Computed values

* Ruddlesden-Popper Sr₂HfO₄: PBEsol+U calculated band-gap energy 3.65 eV
* In2AlAsSb2 in P3m1, at 6 GPa: DFT (PBE) calculated band-gap energy 0.00 eV
* tetragonal Nb1 O4 Y1 in P4̄m2, at 20 GPa: DFT (r2SCAN) calculated band-gap energy 1.98 eV [measured: Nb1 O4 Y1 (monoclinic fergusonite, C2/c) at ambient pressure: band gap 4.55 eV (powder, UV-vis diffuse reflectance)]
* rhombohedral Al2 Co2 Cu1 in R3m: DFT (PBEsol) calculated band-gap energy 0.00 eV
* WMoSe4 in P-6m2, at 4 GPa: GLLB-SC calculated band-gap energy 1.06 eV [measured: Mo0.5W0.5Se2 (monolayer, P63/mmc): optical gap 1.65 eV (monolayer, 12 K, photoluminescence)]
* orthorhombic Ba3 Hf1 O9 Ti2 in Cmmm: PBE0 calculated band-gap energy 4.33 eV
* cubic perovskite CaNbO₃ in Pm3̄m: WC calculated band-gap energy 0.00 eV
* tetragonal O2 Zr1 in P4₂/nmc, +3% biaxial strain in the (110) plane, other dimensions held: GW (G₀W₀@PBE) calculated band-gap energy 5.35 eV [measured: unstrained O2 Zr1 (tetragonal, P42/nmc): band gap 5.8 eV]
* orthorhombic Cl1 Cs1 O3 in Pnma: PBE0@PBE calculated band-gap energy 8.03 eV
* trigonal Co2 Mn1 Pb2 Ru1 in P3̄m1: revPBE calculated band-gap energy 0.00 eV
* calcite-type ScBO₃ in R3̄c: PBE0 calculated band-gap energy 6.97 eV
* hexagonal Al3 Hf3 V2 in P6₃/mcm: DFT (PBEsol) calculated band-gap energy 0.00 eV
* orthorhombic In1 N4 Sb2 Y1 in Pmm2: SCAN calculated band-gap energy 0.00 eV
* orthorhombic Ge1 O8 Si1 Zr2 in Pmmm, -1.5% biaxial strain in the (010) plane: HSE06@PBE calculated band-gap energy 3.52 eV
* triclinic Ag1 C1 Li1 O3 in P1, P1 order with 67% unlike pairs: HSE06@PBE calculated band-gap energy 3.45 eV
* Ba3Ti2SnO9 in Cmm2, -1.2% uniaxial strain along [010]: RPBE calculated band-gap energy 2.09 eV